crystal; space group; system; measured; theory; remark; result
Y6ScInN8; P2/m; +1.6% uniaxial strain along [100], other dimensions held; -; evGW0@r²SCAN; -; calculated energy band gap 1.10 eV
M'-LuTaO4; P2/c; -; volume 11.92 Å³/atom (diffraction); GGA-PBEsol; -; mean atomic volume 11.8 Å³ per atom
rhombohedral FeV₃TiZr; R3m; -; -; HSE; -; formation energy 0.08 eV per atom
orthorhombic MnCdOS; Pmmn; AFM ↑↓↑↓; -; OFR2; doubtful; relative total energy (ferromagnetic start = 0) -62.57 meV per Mn atom
orthorhombic ordered Cs₂AuAs₀.₅P₀.₅; Amm2; -2.4% axial strain along [100] at fixed cross-section; -; TASK; -; average electron effective mass 0.41 m₀
trigonal NbZr₂S₃Te₃; P3m1; -; -; optB88-vdW; -; electronic density of states near the Fermi level (within about 0.2 eV) 0.559 states/eV per atom
rhombohedral Al₃Co₂Fe₃; R3m; -; -; GGA-PBEsol; -; net spin moment 0.42 Bohr magnetons per atom
AlFe₂B₂ MAB phase; -; +3.6% axial strain along [100] at fixed cross-section; AlFe2B2 (Cmmm): ordered moment 1.3 μB (for Fe, at 8 K, by neutron diffraction, on a powder); r²SCAN; -; "electronic density of states near the Fermi level (within about 0.2 eV) 0.150 states/eV per atom; spin polarisation in the vicinity of the Fermi level 58.47 %; largest local spin magnetic moment μ_spin 1.621 μ_B; uniaxial stress (tension positive) 15.23 GPa"
C4H5N3O5; P-1; -; volume 9.84 Å³/atom (170 K, diffraction); r²SCAN+D4; -; mean atomic volume 9.4 Å³ per atom
tetragonal AmOCl; P4/nmm; +1.5% uniaxial strain parallel to [110]; -; AM05+U; -; net spin moment 2.00 Bohr magnetons per atom
Ti2Mo5; R-3m; -; -; EAM (force field); -; "C44 88.71 GPa; Poisson's ratio ν_H in the Hill approximation 0.291; v_L (polycrystal) 6.192 km/s; transverse elastic wave velocity in the polycrystal 3.360 km/s; θ_D from elastic constants 441.6 K"
Pt4NiAg; P4/mmm; spins alternating (100) planes; -; BEEF-vdW; -; "electronic density of states near the Fermi level (within about 0.4 eV) 1.205 states/eV per atom; largest local spin magnetic moment μ_spin 0.611 μ_B"
orthorhombic ordered AlP₀.₂₅As₀.₇₅; Amm2; -; -; GGA-PBEsol; -; hole conductivity effective mass (directional harmonic mean) 0.255 m₀
triclinic GaKBr₆; P1; -; -; evGW0@r²SCAN; -; calculated minimum vertical band gap 5.527 eV
tetragonal SnSbO₄; I4̄m2; cell parameters taken from SnBiO₄; -; r²SCAN; -; electronic density of states near the Fermi level (within about 0.2 eV) 0.204 states/eV per atom
tetragonal ordered W₀.₅Mo₀.₅Ge₀.₅Si₁.₅; P4mm; +1.5% biaxial strain parallel to (001); -; PET-MAD-S 1.6 (machine-learned potential); -; "E(ε) − E(0) 7.987 meV per atom; average in-plane stress (tensile positive) 6.148 GPa"
orthorhombic PbCu₂S₂Te; Imm2; -; -; PBEsol+DMFT; -; "largest long-lived d-shell local moment in the paramagnetic state 0.020 μ_B; maximum equal-time d-shell moment 0.438 μ_B; mass enhancement m*/m 1.009"
tetragonal Ag₅Sc₂; I4/mmm; -; -; MACE-MPA-0 (machine-learned potential); -; lowest ω_opt(Γ) (< 0 if imaginary) 65.75 cm⁻¹
tetragonal Al₂CuCo; I4/mmm; -; -; PBEsol+DMFT; -; calculated energy band gap 0.00 eV
Ge6SSe4Te; Cm; at 4.5 GPa; -; HSE; -; "maximum distance from S to its first-shell neighbors 3.000 Å; ΔV/V_0 -9.470 %"
tetragonal C₈H₃₂N₄O₁₆P₄; I4̄; at a pressure of 2 GPa; -; r²SCAN; -; calculated energy band gap 6.34 eV
monoclinic C₆Cl₄O₂; P2₁/c; +1.5% biaxial strain parallel to (001); -; SCAN0; -; calculated energy band gap 3.46 eV
trigonal Zn₂BePbTe₄; P3m1; -; -; HLE17; -; hole conductivity effective mass (directional harmonic mean) 0.431 m₀
tetragonal CdGeBi₂; I4̄2d; -; -; HSE; doubtful: it includes the strain energy of another functional's geometry; formation energy 0.13 eV per atom